DFT results

Cs$_4$F$_{11}$Ni$_2$Rb$_3$ [I4mm] by r2SCAN+U → volume 19.9 Å³ per atom
Ca2CoGaO5 [P1] by r2SCAN+U → net moment 0.00 μB per atom
Mo$_3$O$_8$Zn$_2$ [R$\bar{3}$m] by r2SCAN+U → density 5.76 g/cm³, energy above competing phases 102 meV/atom
Fe2(SO4)3 [R-3] by r2SCAN+U → shear modulus 36 GPa, Young's modulus 87 GPa
Al$_2$LaPd [Cmcm] by r2SCAN → volume 21.5 Å³ per atom
Al$_3$NbTi$_5$ [P6$_3$/mmc] by r2SCAN → largest atomic moment 0.39 μB, magnetisation 0.09 T, size of the spin polarisation at Fermi level 31 %, lead of parallel spins over the best other order 11 meV per magnetic atom
B$_4$Co$_2$NbTa [Pmc2$_1$] by r2SCAN → density 9.57 g/cm³, cohesive energy 6.68 eV/atom, states at Fermi level 0.34 per eV per atom
yttrium nickel manganite (Y$_2$NiMnO$_6$) [P2$_1$/c] by r2SCAN → largest atomic moment 2.60 μB, magnetisation 0.54 T, lead of parallel spins over the best other order 2 meV per magnetic atom [measured: ordered moment = 3.12 μB (for Mn, 10 K, neutron powder diffraction), saturation moment per atom = 0.497 μB (polycrystal, 5 K, magnetization up to 5 T)]